DFT results

| crystal | symmetry | case | theory | remark | result | measured |
|---|---|---|---|---|---|---|
| Pb3Zn2Te5 | R-3m, rhombohedral | - | optPBE-vdW | - | electronic density of states near the Fermi level (within about 0.2 eV) 0.111 states/eV per atom | - |
| MgAg2ZrSe4 | I-4, tetragonal | - | hybrid DFT (HSE06) | - | calculated minimum direct energy gap 2.975 eV; hole effective mass m_h* harmonically averaged over directions 1.107 m_e | - |
| CsAgS3 | C2/c, monoclinic | - | hybrid DFT (HSE06) | - | shortest Ag–neighbor distance in the first coordination shell 2.369 Å; distance from Ag to its farthest first-shell neighbor 2.369 Å | - |
| nickeline (nickel monoarsenide) | P6_3/mmc, hexagonal | biaxially strained by -1.5% in the (10-10) plane | PET-OMat-S (machine-learned potential) | - | volume 14.2 Å3/atom | unstrained NiAs (P63/mmc): volume = 14.07 Å³/atom (diffraction) |
| Nb5WMn4 | P4/mmm, tetragonal | - | DFT-PBEsol | - | calculated density 9.978 g/cc; mean nearest-neighbour distance 2.648 Å; a 3.064 Å; cell length c 15.39 Å; average distance from the W site to its 8 nearest neighbors 2.734 Å | - |
| Zr2MoGe2 | P4/mbm | +1% biaxial strain in the (100) plane | DFT-PBEsol | doubtful: the k-mesh, or the interpolation on it, may be too coarse | electronic density of states near the Fermi level (within about 0.2 eV) 0.295 states/eV per atom | - |
| MoPd4Ag | Pmmm, orthorhombic | biaxially strained by +1.2% in the (010) plane | DFT (r2SCAN) | - | volume 15.4 Å3/atom | - |
| Hf4ZrTiS2Se10 | P1, triclinic | +3% biaxial strain parallel to (001), zero out-of-plane strain | MACE-MPA-0+D3(BJ) (machine-learned potential) | - | strain energy 11.15 meV atom⁻¹; direction-averaged in-plane stress σ_ip (positive for tension) 2.310 GPa | - |
| Pt2Si | P-62m | +4.5% shear strain between [1-100] and [0001] | PET-OMat-S (machine-learned potential) | - | strain energy 7.082 meV atom⁻¹; shear stress σ_s 3.328 GPa | - |
| RhNiCu3Al5 | P4mm, tetragonal | biaxially strained by -1% in the (100) plane | DFT (r2SCAN) | - | volume 12.7 Å3/atom | - |
| Ba2CoZnO2S2 | P3m1, trigonal | - | B3PW91 | - | reflectance (589 nm) 12.03 %; refractive index n (λ = 589 nm) 2.062; optical extinction coefficient at a wavelength of 589 nm 0.000; refractive index n (λ = 193 nm) 2.547; optical extinction coefficient at a wavelength of 193 nm 0.310 | - |
| VTiNbS6 | Cm, monoclinic | - | r²SCAN+D3(BJ) | doubtful: it includes the strain energy of another functional's geometry | ΔE_f -1.25 eV/atom | - |